Calculated properties

- cubic CrCo2Al (Fm-3m), biaxially strained by +1% in the (111) plane: PBEsol magnetization M 0.8 μB per atom; vs experiment: unstrained CrCo2Al (Fm-3m): saturation moment per atom = 0.325 μB (approximate value, sample possibly site-disordered)
- Zn2SnSiO6 (R3), -1.2% biaxial strain in the (0001) plane: PBEsol atomic volume 10 A^3/atom
- monoclinic SrYbMg4Sb4 (P2/m): PBEsol (remark: doubtful) unit-cell edge length a 7.527 Å
- tetragonal TaRhCo2 (P4/mmm), biaxially strained by +1.5% in the (100) plane: PET-OMat-S (machine-learned potential) atomic volume 13 A^3/atom
- Heusler MnCo2Ga (Fm-3m): revPBE D(E) averaged from about 0.2 eV below to about 0.2 eV above E_F 0.535 states/eV per atom, average Fermi velocity 1.970 10⁵ m/s, spin polarisation in the vicinity of the Fermi level 74.48 %, maximum local spin moment 2.633 μB; vs experiment: ordered moment = 3 μB (L21, for Mn)
- monoclinic SnGe3Se3Te (Pm), -0.75% strain applied along the [010] axis: HSE06@PBE theoretical direct gap E_g,dir 1.111 eV
- monoclinic InGaAlP3 (Cm), -1% strain applied along the [010] axis: GLLB-SC theoretical E_g 2.5 eV
- orthorhombic Ba2YInSe5 (Cmc21), biaxially strained by +1.5% in the (001) plane: PBEsol atomic volume 29 A^3/atom; vs experiment: unstrained Ba2YInSe5 (Cmc21): volume = 29.37 Å³/atom (153 K, diffraction)
- cubic Pb4C3Ge (P-43m): PBE unit-cell edge length a 5.630 Å, volumetric mass density 8.724 g/cm^3, mean distance to the closest neighbouring atom 2.414 Å, shortest Ge–neighbor distance in the first coordination shell 2.613 Å, maximum first-shell bond length around germanium 2.613 Å
- tetragonal Ru2PtNi (P4/mmm), +1.2% strain applied along the [100] axis: PBEsol theoretical E_g 0.0 eV
- cubic ScC (Fm-3m), in the unit cell of NbC: PBEsol B_0 261 GPa
- Nd2CuO4-type La2PdO4: PBE (remark: doubtful) D(E) averaged from about 0.2 eV below to about 0.2 eV above E_F 0.353 states/eV per atom
- Bi2TeSe (P3m1): LDA formation energy per atom -0.2 eV per atom
- rhombohedral AlGa3O6 (R-3): MACE-MPA-0 (machine-learned potential) atomic volume 10 A^3/atom
- α-Zr (P63/mmc): PBE c33 165.9 GPa, c44 25.59 GPa, direction-averaged ω_p 3.967 eV, ω_p (basal plane) 3.803 eV, bare c-axis plasma frequency ω_p,c 4.277 eV, ρ × λ (directional average) 13.56 10⁻¹⁶ Ω m²; vs experiment: C33 = 164.8 GPa (single crystal, ultrasonic), C44 = 32 GPa (hexagonal, single crystal, 293 K)
- Al8As7Sb (Pm), +2.4% uniaxial strain along [010]: r2SCAN unit-cell edge length a 9.614 Å, unit-cell edge length b 4.145 Å, unit-cell edge length c 9.615 Å, volumetric mass density 3.740 g/cm^3, mean distance to the closest neighbouring atom 2.471 Å, shortest Sb–neighbor distance in the first coordination shell 2.610 Å
- trigonal SnGe7Si4 (P3m1): PET-MAD-S 1.6 (machine-learned potential) formation energy per atom 0.1 eV per atom
- trigonal Ti2SSe2Te (P3m1): rev-vdW-DF2 D(E) averaged from about 0.2 eV below to about 0.2 eV above E_F 0.570 states/eV per atom
- hexagonal Mn3Co3AsSbP (P-6), under 7.5 GPa: PBE unit-cell edge length a 6.082 Å, unit-cell edge length c 3.544 Å, volumetric mass density 8.327 g/cm^3, mean distance to the closest neighbouring atom 2.312 Å, shortest Mn–neighbor distance in the first coordination shell 2.420 Å, maximum first-shell bond length around manganese 3.040 Å
- rhombohedral Y2Sc2GaN5 (R3m), in the unit cell of Y2Sc2InN5: PBEsol theoretical E_g 0.4 eV
- ferroelectric LiTaO3 (R3c): PBEsol (remark: doubtful) theoretical E_g 3.7 eV; vs experiment: band gap = 4.6 eV
- monoclinic Na2CaSnO4 (C2/m), biaxially strained by +0.8% in the (010) plane: PBEsol unit-cell edge length a 11.22 Å, unit-cell edge length b 3.247 Å, unit-cell edge length c 5.771 Å, volumetric mass density 4.315 g/cm^3, mean distance to the closest neighbouring atom 2.202 Å, shortest O–neighbor distance in the first coordination shell 2.073 Å
- Ba2Bi2O2Se3 (C2/m), +1.5% uniaxial strain along [010]: PBEsol unit-cell edge length a 13.82 Å, unit-cell edge length b 4.232 Å, unit-cell edge length c 9.740 Å, volumetric mass density 6.748 g/cm^3, mean distance to the closest neighbouring atom 2.493 Å, shortest Ba–neighbor distance in the first coordination shell 2.604 Å
- cubic Co3PbN (Pm-3m): PET-OMat-S (machine-learned potential) atomic volume 12 A^3/atom
- tetragonal HfTiO4 (I41md), +2.25% biaxial strain in (001), no Poisson relaxation: TPSS reciprocal of the direction-averaged inverse hole effective mass 2.812 mₑ, elastic strain energy 14.23 meV per atom, mean in-plane stress σ_∥ (positive = tensile) 8.882 GPa
- rock-salt RbF (Fm-3m): r2SCAN longitudinal sound speed in the polycrystalline material 3.588 km/s, aggregate shear-wave velocity V_S 1.878 km/s, elastic-constant Debye temperature T_D 222.8 K; vs experiment: longitudinal speed of sound = 3.42 km/s (rock salt, polycrystal), transverse speed of sound = 1.82 km/s (rock salt, polycrystal), Debye temperature = 212 K (NaCl structure, 298 K, from elastic constants, from room-temperature elastic constants)
- Bi2FeAlO6 (I4/m): PBEsol theoretical E_g 0.0 eV
- orthorhombic Au4CuIn2Sn (Pmm2), under 12 GPa: r2SCAN unit-cell edge length a 3.171 Å, unit-cell edge length b 4.327 Å, unit-cell edge length c 10.43 Å, volumetric mass density 13.92 g/cm^3, mean distance to the closest neighbouring atom 2.702 Å, shortest In–neighbor distance in the first coordination shell 2.581 Å
- trigonal Al6P5As (P3m1), in the unit cell of Ga6P5As: LDA theoretical E_g 1.2 eV
- monoclinic CoAuC2Se2 (Pc), biaxially strained by -0.5% in the (001) plane: PBE theoretical E_g 0.0 eV
- 1T-GeSe2, in the unit cell of SnSe2: vdW-DF-C09 (remark: without LO-TO splitting) highest phonon wavenumber at q = 0 (without LO–TO splitting) 243 cm-1
- Mo3WS8, freestanding sheet: HSE06@PBE VBM depth below vacuum 6.0 eV